DFT results

revTPSS gives RuMnW2 (Fm-3m, cubic) a density of states within about 0.2 eV of the Fermi energy of 1.230 states/eV per atom, a spin polarization near E_F of 34.27 % and a maximum atom-resolved spin moment of 1.655 μ_B.
r2SCAN-L gives CdNaCsS2 (I-4m2, tetragonal) a hole conductivity effective mass (directional harmonic mean) of 0.920 m_e.
HSE06+D3(BJ) gives BiSb3P4Se4 (P1, triclinic) a theoretical minimum direct band gap of 1.531 eV.
In the lab, unstrained ZnTe (zinc blende, F-43m) shows a highest zone-centre phonon of 177 cm⁻¹ (single crystal, 300 K, off-resonance Raman). WC gives ZnTe (P6422) (-2.4% biaxial strain in the (11-20) plane) (remark: without LO-TO splitting) a maximum zone-center phonon frequency (no LO-TO splitting) of 235 cm^-1.
r2SCAN meta-GGA gives TiZrClF5 (I4mm, tetragonal) (remark: not the ground state) a volume per atom of 19.0 A^3/atom.
DFT (PBEsol) predicts that RbCuZnSe2 (Cmme) has a volume per atom of 25.0 A^3/atom.
DFT-LDA gives LaZrSi3 (P63/mmc) (on the lattice of LaTaSi3) a density of states within about 0.2 eV of the Fermi energy of 0.258 states/eV per atom.
r2SCAN meta-GGA gives GaHg3Ba2 (Pmm2, orthorhombic) (keeping the Ba2Ag3Ga lattice) (remark: without LO-TO splitting) a maximum zone-center phonon frequency (no LO-TO splitting) of 172 cm^-1.
r2SCAN+rVV10 predicts that Hf5S2Se6Te2 (P3m1) (remark: without LO-TO splitting) has a maximum zone-center phonon frequency (no LO-TO splitting) of 305 cm^-1.
r2SCAN+SOC gives ZrLaBa2O6 (C2/m, monoclinic) (under an applied pressure of 12 GPa) a volume per atom of 15.3 A^3/atom.
DFT-LDA predicts that Cu2ScMg (Fm-3m, cubic) has a formation enthalpy of -0.21 eV/atom.
optB86b-vdW gives ordered ScTa0.5Nb0.5Ge (P-4m2, tetragonal) a density of states within about 0.2 eV of the Fermi energy of 0.963 states/eV per atom.
DFT (PBEsol) predicts that ordered Cd0.2Hg0.6Zn0.2S (R3m, rhombohedral) (under an applied pressure of 0.5 GPa) has a lowest zone-centre optic mode frequency (negative when imaginary) of 20.00 cm^-1.
r2SCAN meta-GGA gives Li2LaS3 (P-3m1) a density of states within about 0.2 eV of the Fermi energy of 0.758 states/eV per atom.
DFT-LDA predicts that In2NAs (P3m1, trigonal) (under biaxial strain of +3% in the (10-10) plane, other dimensions fixed) has a density of states within about 0.2 eV of the Fermi energy of 0.210 states/eV per atom, an average Fermi velocity of 3.363 10⁵ m/s, an E_strain of 21.18 meV per atom and a mean in-plane stress σ_∥ (positive = tensile) of 4.980 GPa.
DFT (PBEsol) predicts that SrGa2Po4 (I422) has a formation enthalpy of -0.50 eV/atom.